DFT (PBE) gives Sc3AlGaN5 (space group Imm2) a hole mass (harmonic mean over directions) of 0.444 m_e and a highest zone-centre vibration of the computed cell of 664.4 cm⁻¹.

DFT (PBE) predicts that the (11-20) face of MoCrCN (space group P-6m2, hexagonal) (6.9 Å film) (remark: doubtful: it includes the strain energy of another functional's geometry) has a surface energy of 3.00 J/m².

DFT (PBEsol) predicts that the (010) surface of Au2S3 (space group Fdd2) (3.5 Å film) has an electron affinity of 3.83 eV.

MACE-MPA-0 (machine-learned potential) gives a phosphorus substitutional on tellurium (10-fold site) in K5Te3 (space group P-1, triclinic) (1 in 12) a substitution energy of 2.85 eV.

MACE-MPA-0 (machine-learned potential) predicts that a nanosheet of As4Se3S3 has a formation energy of -0.12 eV per atom.

PBE+D3(BJ) gives neutral aluminum on the copper site in CuAl (space group R-3m, rhombohedral) (32-atom cell, Al-rich) (remark: doubtful: it includes the strain energy of another functional's geometry) a formation energy of -0.11 eV.

PBE+D3(BJ) predicts that chalcopyrite CuGaSe2 (space group I-42d) has a theoretical band gap of 0.22 eV. As measured, it has a band gap of 1.68 eV (chalcopyrite, 300 K).

r2SCAN meta-GGA predicts that the neutral gallium vacancy (4-fold site) in Ga7Pd3 (space group Im-3m, cubic) (40-atom cell) has a density of states within about 0.4 eV of the Fermi level of 0.284 states/eV per atom.

DFT-LDA predicts that a nanosheet of GaS (gallium(II) sulfide) has a theoretical widest gap near the Fermi level of 2.089 eV and a theoretical gap between filled and empty levels of 2.089 eV.

rVV10 predicts that GeBi2Te4 (space group R3m, rhombohedral) has a volume of 34.1 Å³ per atom. In the lab, GeBi2Te4 (R-3m) shows a volume of 29.61 Å³/atom (diffraction).

DFT (PBEsol) gives a (0001) film of AuAg3 (about 9 Å thick, with Pt for the outermost Ag) (remark: doubtful) a density of states within about 0.2 eV of the Fermi level of 0.423 states/eV per atom.

WC predicts that the (111) face of HgPt3 (space group Pm-3m, cubic) (6.9 Å film) has a density of states within about 0.2 eV of the Fermi level of 1.107 states/eV per atom.

MACE-MPA-0+D3(BJ) (machine-learned potential) predicts that Al2Ga2SiO8 (space group C2/m, monoclinic) has a shear modulus (Hill average) of 89.51 GPa, a Young's modulus (Hill average) of 230.6 GPa, a Poisson's ratio (Hill average) of 0.288, a longitudinal speed of sound in a polycrystal of 8.314 km/s, a transverse speed of sound in a polycrystal of 4.537 km/s and an elastic Debye temperature of 693.2 K.

DFT (PBEsol) predicts that YNi2Si2 (space group I4/mmm) has a density of states within about 0.4 eV of the Fermi level of 0.595 states/eV per atom.

rev-vdW-DF2 gives Sb substituting for Se (next to 3 Zr) in ZrMoSe2Te2 (space group P3m1) (25% Sb) a lattice constant a of 3.509 Å, a lattice constant c of 14.04 Å, a mean distance from the doped site to its 3 nearest neighbours of 3.053 Å and a change in volume per atom of -0.106 %.

MACE-MPA-0 (machine-learned potential) predicts that the (11-20) face of Cu2Co (space group P-3m1, trigonal) (3.7 Å film) has a surface energy of 1.86 J/m².

DFT (PBE) predicts that Pb3SiGe2Cl18 (space group R32, rhombohedral) has a theoretical band gap of 2.09 eV.

DFT (PBEsol) predicts that a tantalum substitutional on zirconium in tetragonal zirconium trialuminide (25% Ta) has a lattice constant a of 3.958 Å, a lattice constant c of 17.02 Å, a mean distance from the doped site to its 12 nearest neighbours of 2.854 Å and a change in volume per atom of -2.367 %.

PET-OMat-S (machine-learned potential) gives a chromium substitutional on vanadium in FeVN2 (space group P-4m2, tetragonal) (1 in 8) a substitution energy of 0.78 eV.

r2SCAN meta-GGA gives an arsenic substitutional on sulfur (site 5 of 7) in Mo2W2S7Te (space group P3m1, trigonal) (1 in 21) (remark: doubtful) a net spin moment of the cell of 0.223 μB and a largest spin moment on one atom of 0.033 μB.

DFT (PBEsol) gives the (11-20) face of Si3CGe2 (space group P3m1, trigonal) (7.3 Å film) a surface energy of 0.71 J/m².

r2SCAN meta-GGA predicts that CrSeTe (space group P3m1, trigonal) has a density of states within about 0.2 eV of the Fermi level of 0.423 states/eV per atom, a mean Fermi velocity of 5.545 10⁵ m/s, a spin polarisation near the Fermi level of 39.87 % and a largest spin moment on one atom of 2.739 μB.

DFT (PBE) gives the (110) surface of rock-salt TiN (space group Fm-3m) (9.0 Å film) a mean distance to the nearest neighbour of 2.048 Å, a distance between the film's outermost nuclei of 7.438 Å and a shortest distance between two atoms of 1.991 Å.

HSEsol gives a neutral Se vacancy (next to 3 Mo) in MoWSe4 (space group P-6m2) (24-atom cell) a theoretical widest gap near the Fermi level of 0.646 eV and a theoretical gap between filled and empty levels of 0.646 eV. Experiment gives Mo0.5W0.5Se2 (monolayer, P63/mmc) an optical gap of 1.57 eV (monolayer, 300 K, photoluminescence).